Simulation summary

α-SnS (Pnma), (100) in-plane biaxial strain of -1.5% by rev-vdW-DF2 (remark: doubtful) => calculated band gap 0.47 eV [expt.: unstrained SnS (orthorhombic, Pnma): band gap = 1.08 eV]
HfO2 (P4_2/nmc) by MS2 => volume 10.9 Å³/atom [expt.: HfO2 (P21/c): volume = 11.53 Å³/atom (diffraction)]
TiNbO4 (Imm2) by SevenNet-0 (machine-learned potential) => shear modulus (Hill average) 14.81 GPa, Young's modulus (Hill average) 42.17 GPa, Poisson's ratio (Hill average) 0.423, longitudinal speed of sound in a polycrystal 6.061 km/s, transverse speed of sound in a polycrystal 2.207 km/s, elastic Debye temperature 281.5 K
Na3BrI2 (P-3m1), (0001) in-plane biaxial strain of +3% by PBE => volume 33.2 Å³/atom
Si3Sn (P-4m2), (001) in-plane biaxial strain of +1.6% by PBE => strain normal to the (001) plane -1.271 %
Pb8S3Se5 (Pm) by mBJ => calculated smallest direct gap 0.944 eV
MgZnAl4O8 (F-43m) by PBE0@PBE => calculated band gap 7.13 eV
NaAgCl2 (P4/mmm) by LDA (remark: doubtful: it includes the strain energy of another functional's geometry) => formation energy -1.24 eV/atom
ZrO2 (Pca2_1), -0.8% strain applied along the [001] axis by BLYP => calculated smallest direct gap 4.033 eV [expt.: unstrained ZrO2 (monoclinic, P21/c): smallest direct gap = 5.3 eV (electron energy loss spectroscopy)]
MoTe2 (P21/m) by PBE => calculated band gap 0.00 eV [expt.: MoTe2 (1T', P21/m): optical gap = 0.06 eV (monolayer, mechanically exfoliated, approximate, FTIR absorption)]
3R-MoSSe, +1% strain applied along the [11-20] axis by HSE06@PBE => calculated smallest direct gap 2.111 eV
Ti5Nb2C3N4 (R3m), under an applied pressure of 4 GPa by vdW-DF-cx => density of states within about 0.4 eV of the Fermi level 0.338 states/eV per atom